Measurements on GaP (F-43m) at ambient pressure find a volume of 20.24 Å³/atom (diffraction). wurtzite GaP (P6$_3$mc) (under 1.5 GPa) was studied in WC, where its cell volume per atom equals 20 Å³ per atom. Within MACE-MPA-0 (machine-learned potential), In$_4$O$_8$Si (C2/m) is found to have a bulk modulus B of 97 GPa. When unstrained GaN (2H, P63mc) is measured, the band gap is 3.39 eV (direct). wurtzite GaN (P6$_3$mc) (under uniaxial strain of +2.4% in the [11-20] direction) was studied in GW (G₀W₀@PBEsol) (remark: doubtful: the result may have an error that comes from the set-up or the analysis), where its calculated bandgap equals 2.9 eV. Within DFT-r2SCAN, Cl$_4$In$_2$Se (I4/mmm) (remark: without LO-TO splitting) is found to have a highest optical phonon frequency at Γ of 257 cm-1. BeMg3S4 (P-43m) was studied in DFT-r2SCAN, where its cell volume per atom equals 20 Å³ per atom. Within MACE-MPA-0 (machine-learned potential), Ta$_4$ZrVN$_6$ (tantalum zirconium vanadium nitride) (P-6) (remark: without LO-TO splitting) is found to have a highest optical phonon frequency at Γ of 486 cm-1. PbSSeSr (P4/mmm) was studied in PET-OMat-S (machine-learned potential), where its frequency of the lowest Γ-point optical mode (negative values denote imaginary frequencies) equals -55.04 cm-1. Cs$_3$Au$_2$I (cesium gold iodide) (Immm) was studied in MACE-MPA-0+D3(BJ) (machine-learned potential), where its cell volume per atom equals 49 Å³ per atom. Within optB86b-vdW, Ba2AuAl2 (R-3m) is found to have a calculated bandgap of 0.0 eV. Within DFT-PBEsol, CsMg4As3 (P4/mmm) (remark: doubtful) is found to have a static dielectric constant of 14. the Ta-Nb-Mo compound Ta$_4$Nb$_2$Mo (Cmmm) was studied in DFT (LDA), where its density of states within about 0.4 eV of the Fermi energy equals 0.932 states/eV per atom and its mixing enthalpy with respect to P6/mmm Ta$_4$Nb$_3$ and P6/mmm Ta$_4$Mo$_3$ equals -4.900 meV atom⁻¹. When unstrained LiNbO3 (R3c) is measured, the volume is 10.61 Å³/atom (293 K, diffraction). ferroelectric LiNbO$_3$ (R3c) (-1% isotropic strain within the (0001) plane) was studied in DFT-PBEsol, where its cell volume per atom equals 10 Å³ per atom. Within PBEsol+D3(BJ), BeSeTeZn (Pmc2$_1$) is found to have an electron effective mass m* of 0.31 m_0. Pb3Sn2S2Se3 (R3m) was studied in DFT-HSE06 (remark: doubtful), where its electron effective mass m* equals 0.12 m_0. MgCaO$_2$ (magnesium calcium oxide) (R-3m) (-1.6% isotropic strain within the (0001) plane) was studied in SevenNet-l3i5 (machine-learned potential), where its cell volume per atom equals 12 Å³ per atom. Within HSE03, ordered Ta$_{0.75}$Nb$_{0.25}$AsS (Pm) is found to have a cell volume per atom of 18 Å³ per atom. C$_2$SiTi (P-4m2) (under uniaxial strain of +1% in the [001] direction) was studied in DFT-PBEsol, where its frequency of the lowest Γ-point optical mode (negative values denote imaginary frequencies) equals 133.7 cm-1. the Y-Lu-Co compound Y$_3$LuCo$_4$ (Cm) (under 5 GPa) was studied in DFT-PBEsol (remark: without LO-TO splitting), where its highest optical phonon frequency at Γ equals 273 cm-1. When CaAl2O4 (P21/c) is measured, the volume is 12.76 Å³/atom (diffraction). CaAl$_2$O$_4$ (calcium aluminum oxide) (Fd-3m) was studied in DFT-r2SCAN, where its cell volume per atom equals 11 Å³ per atom. Within DFT-r2SCAN, Al6BP7 (R3m) is found to have a ΔH$_f$ of -0.6 eV atom⁻¹. Within DFT-PBEsol, Al$_2$As$_2$Cs$_2$S (C2/m) (same cell size and shape as Cs$_2$Al$_2$P$_2$S) is found to have a frequency of the lowest Γ-point optical mode (negative values denote imaginary frequencies) of 49.46 cm-1, a mean electronic dielectric constant ε$_∞$ of 6.547 and a static refractive index n(0) averaged over directions of 2.559. Na$_3$P (sodium phosphide) (P6/mmm) was studied in DFT (LDA), where its calculated bandgap equals 0.2 eV. Within DFT (LDA), BiMoN$_3$ (bismuth molybdenum nitride) (Pmc2$_1$) is found to have an electron effective mass m* of 0.97 m_0. LiSn$_2$I$_5$ (lithium tin iodide) (C2) (ε = +2% along [100], all other strain components zero) was studied in DFT-PBEsol, where its frequency of the lowest Γ-point optical mode (negative values denote imaginary frequencies) equals 25.57 cm-1, its mean electronic dielectric constant ε$_∞$ equals 8.034 and its static refractive index n(0) averaged over directions equals 2.834.